Crystal	Symmetry	System	lab value	Theory	Remark	Result
C$_7$Hf$_3$Nb$_3$Ti	Cm	-	-	OFR2	-	average DOS within approximately ±0.4 eV of the Fermi level 0.259 states/eV per atom
InN$_2$Ti$_3$	P6$_3$/mmc	neutral In$_{Ti}$ (6-fold site), 48-atom cell	-	r2SCAN meta-GGA	-	average DOS within approximately ±0.4 eV of the Fermi level 0.525 states/eV per atom
BaF$_6$Ti(11$\bar{2}$0) slab	R$\bar{3}$m	11.1 Å film	-	vdW-DF3-opt2	doubtful: it includes the strain energy of another functional's geometry	E$_{surf}$ 0.35 J/m²
In2GaAl3Sb6	P1	neutral Sb vacancy (site 1 of 3), 36-atom cell, from the pure elements	-	DFT (PBEsol)	doubtful	formation enthalpy 2.54 eV
ordered AlAs$_{0.75}$Sb$_{0.25}$	I$\bar{4}$2m	-	-	GW (G0W0@r2SCAN)	-	computed max. energy gap near E$_F$ 1.766 eV; computed highest occupied to lowest unoccupied eigenvalue gap 1.766 eV
GeSbTe	Pnna	2D sheet, 1 layer	-	r2SCAN+D3(BJ)	-	ionization potential 5.21 eV
In2Ga4Te3S3	Cm	-	-	r2SCAN+D3(BJ)	-	computed minimum vertical band gap 1.550 eV
MnP-type AsFe	-	-	a = 5.44, b = 3.371, c = 6.026 Å (diffraction, on the paper's own axes), density 7.85 g/cm³ (orthorhombic)	DFT (PBEsol)	not the ground state	unit cell dimension a 5.332 Å; b 3.251 Å; cell parameter along the c axis 5.911 Å; density ρ 8.478 g/cm^3; mean distance to the closest neighbouring atom 2.291 Å; shortest interatomic distance 2.291 Å
Ge$_2$Ru$_3$Sc$_3$Si	P$\bar{6}$2m	neutral H$_{i}$, 27-atom cell	-	DFT-LDA	-	average DOS within approximately ±0.4 eV of the Fermi level 0.355 states/eV per atom
BeCl$_4$Cu$_2$	I$\bar{4}$2m	neutral Be$_{Cu}$, 35-atom cell	-	r2SCAN meta-GGA	-	mean outward displacement of first-shell atoms from the defect site -0.281 Å; greatest distance moved by any host atom 0.983 Å
ordered Hf$_{0.375}$Zr$_{0.5}$Ti$_{0.125}$N	Cm	neutral N$_{i}$, 48-atom cell	-	DFT (PBEsol)	-	average DOS within approximately ±0.4 eV of the Fermi level 0.312 states/eV per atom
Ag$_2$SnTe$_4$Zn	I$\bar{4}$2m	Al$_{Sn}$, 1 in 4	-	r2SCAN meta-GGA	-	unit cell dimension a 6.219 Å; cell parameter along the c axis 13.08 Å; average distance from the dopant site to its 4 nearest neighbors 2.650 Å; relative change in volume per atom -1.712 %